First-principles data

Ga2AlBAs4 (space group R3m) was studied in GGA-PBEsol, where its G_H equals 46.45 GPa, its Young's modulus (Voigt–Reuss–Hill average) equals 116.5 GPa, its elastic stiffness constant C11 equals 139.5 GPa, its elastic stiffness constant C12 equals 47.32 GPa, its elastic stiffness constant C13 equals 40.07 GPa and its elastic stiffness constant C33 equals 177.5 GPa.

Al2O3 (space group R-3) was studied in GGA-PBEsol, where its lowest optical phonon frequency at Γ (imaginary shown as negative) equals 275.5 cm^-1, its ε_∞ (isotropic average) equals 3.176, its isotropically averaged refractive index n(λ → ∞) equals 1.782 and its birefringence (n_e − n_o) equals -0.042. In experiments on Al2O3 (amorphous), the electronic permittivity is 3.2. In experiments on Al2O3 (phase not stated), the refractive index is 1.76 (at 760 nm) and the size of the birefringence is 0.008.

wolframite nickel tungstate (biaxially strained by -3% in the (100) plane) was studied in r²SCAN+rVV10 (remark: not the ground state), where its largest atomic spin magnetic moment equals 1.681 μ_B. Experimentally, NiWO4 (P2/c) has an ordered moment of 2.25 μB (for Ni, by neutron diffraction, on a single crystal).

Within PET-MAD-S 1.6 (machine-learned potential), Ga2S2Te (space group Cc) ([100] axis strained by +3%, remaining dimensions unchanged) is found to have an energy difference ΔE with respect to the unstrained lattice of 4.227 meV atom⁻¹ and a σ (uniaxial, tension positive) of 1.612 GPa.

Ir4Cu3 (space group R3) (external pressure of 10 GPa) was studied in DFT-LDA, where its mean density of states in a window of roughly ±0.2 eV centred on E_F equals 0.932 states/eV per atom.

Within HSE, Sn2PbGe3Te6 (space group P1) is found to have a computed electronic band gap of 0.76 eV.

V2Al3Zn3 (space group C222) was studied in GGA-PBEsol, where its bulk modulus B_0 equals 120 GPa.

Within GGA-PBEsol, AlHfTaO6 (space group P4_2nm) (keeping the ScHfTaO6 lattice) is found to have a lowest optical phonon frequency at Γ (imaginary shown as negative) of 41.42 cm^-1, an ε_∞ (isotropic average) of 4.816, an isotropically averaged refractive index n(λ → ∞) of 2.195 and a birefringence (n_e − n_o) of 0.143.